Calculated properties

r²SCAN+D3(BJ) predicts that rhombohedral MgTe (space group R-3m, no. 166) (uniaxial [11-20] strain of -1%) has a lattice parameter c of 21.34 Å, a crystal density of 3.858 g cm⁻³, an average distance from each atom to its closest neighbor of 2.774 Å, a shortest Mg–neighbor distance in the first coordination shell of 2.774 Å, a longest Mg bond length in the first coordination shell of 2.883 Å and an average lateral strain of 0.343 %. Measurements on unstrained MgTe (wurtzite, P63mc) find a density of 3.85 g/cm³. HSE06+D3 predicts that LaFBr2 (space group P63/mmc) (+1.5% uniaxial strain along [11-20]) (remark: doubtful: the cell may not be fully relaxed) has a lattice parameter c of 14.32 Å, a crystal density of 4.770 g cm⁻³ and an average lateral strain of -0.343 %. HSE predicts that W2SO5 (space group P4mm) (remark: doubtful: two programs disagree under PBEsol) has a lattice parameter c of 5.747 Å and a shortest W–neighbor distance in the first coordination shell of 1.683 Å. r²SCAN gives rhombohedral Au2SnSb (space group R-3m, no. 166) (-0.75% (11-20) biaxial strain) a lattice parameter c of 19.06 Å, a crystal density of 11.48 g cm⁻³, an average distance from each atom to its closest neighbor of 2.825 Å, a shortest Sb–neighbor distance in the first coordination shell of 2.830 Å, a longest Sb bond length in the first coordination shell of 2.851 Å and an out-of-plane strain normal to (11-20) of 0.892 %. HSE gives In4AlPAs4 (space group R3m) (-1% uniaxial strain along [11-20]) a lattice parameter c of 51.91 Å, a crystal density of 5.094 g cm⁻³, an average distance from each atom to its closest neighbor of 2.555 Å, a shortest Al–neighbor distance in the first coordination shell of 2.454 Å, a longest Al bond length in the first coordination shell of 2.548 Å and an average lateral strain of 0.260 %. r²SCAN gives MgZn4O5 (space group I4/mmm) (+0.75% biaxial strain in the (100) plane) a lattice parameter c of 21.48 Å, a crystal density of 6.215 g cm⁻³, an average distance from each atom to its closest neighbor of 2.129 Å, a shortest O–neighbor distance in the first coordination shell of 2.118 Å, a longest O bond length in the first coordination shell of 2.170 Å and an out-of-plane strain normal to (100) of -0.573 %. r²SCAN gives MgWRh2 (space group P4/mmm) (+1.5% biaxial strain in the (100) plane) a lattice parameter c of 7.255 Å, a crystal density of 11.41 g cm⁻³, an average distance from each atom to its closest neighbor of 2.709 Å, a shortest W–neighbor distance in the first coordination shell of 2.689 Å, a longest W bond length in the first coordination shell of 2.917 Å and an out-of-plane strain normal to (100) of -0.991 %. HSE predicts that trigonal ordered Mg0.5Hg0.5S0.25Se0.75 (space group P3m1, no. 156) (-1% (10-10) biaxial strain) has a lattice parameter c of 13.64 Å, a crystal density of 5.576 g cm⁻³, an average distance from each atom to its closest neighbor of 2.557 Å, a shortest S–neighbor distance in the first coordination shell of 2.449 Å, a longest S bond length in the first coordination shell of 2.581 Å and an out-of-plane strain normal to (10-10) of 1.053 %. r²SCAN+rVV10 predicts that rhombohedral Ge2MoSiO6 (space group R3, no. 146) (remark: doubtful: two programs disagree under rVV10) has a lattice parameter c of 19.12 Å. r²SCAN predicts that delafossite AgAlO2 (space group R-3m) (+2.4% biaxial strain in the (10-10) plane) has a lattice parameter c of 18.83 Å, a crystal density of 6.069 g cm⁻³, an average distance from each atom to its closest neighbor of 1.972 Å, a shortest Ag–neighbor distance in the first coordination shell of 2.166 Å, a longest Ag bond length in the first coordination shell of 2.166 Å and an out-of-plane strain normal to (10-10) of -1.125 %. When unstrained AgAlO2 (R-3m) is measured, a = 2.89, c = 18.27 Å. HSE predicts that rhombohedral Na3MnH6 (space group R-3, no. 148) (-1.2% (11-20) biaxial strain) has a lattice parameter c of 12.71 Å, a crystal density of 2.042 g cm⁻³, an average distance from each atom to its closest neighbor of 1.835 Å, a shortest Na–neighbor distance in the first coordination shell of 2.167 Å, a longest Na bond length in the first coordination shell of 3.111 Å and an out-of-plane strain normal to (11-20) of 0.687 %. r²SCAN gives tetragonal YGaN2 (space group P-4m2, no. 115) (uniaxial [100] strain of -0.5%) a lattice parameter c of 4.875 Å, a crystal density of 5.298 g cm⁻³, an average distance from each atom to its closest neighbor of 2.071 Å, a shortest Ga–neighbor distance in the first coordination shell of 2.018 Å, a longest Ga bond length in the first coordination shell of 2.023 Å and an average lateral strain of 0.160 %. r²SCAN gives monoclinic Li2PbO3 (space group C2/c, no. 15) (remark: doubtful) a lattice parameter c of 6.156 Å. Experiment gives Li2PbO3 (C2/c) a = 5.45, b = 9.26, c = 5.48 Å (on the paper's own axes). r²SCAN predicts that rhombohedral Sc4PdNi2Cu (space group R-3m, no. 166) (-0.5% (10-10) biaxial strain) has a lattice parameter c of 22.12 Å, a crystal density of 5.907 g cm⁻³, an average distance from each atom to its closest neighbor of 2.749 Å, a shortest Cu–neighbor distance in the first coordination shell of 2.735 Å, a longest Cu bond length in the first coordination shell of 2.776 Å and an out-of-plane strain normal to (10-10) of 0.464 %. HSE gives tetragonal FrCs4HBr4 (space group I4/m, no. 87) (uniaxial [100] strain of +1.5%) a lattice parameter c of 7.250 Å, a crystal density of 3.726 g cm⁻³, an average distance from each atom to its closest neighbor of 3.523 Å, a shortest Cs–neighbor distance in the first coordination shell of 3.412 Å, a longest Cs bond length in the first coordination shell of 3.821 Å and an average lateral strain of -0.362 %.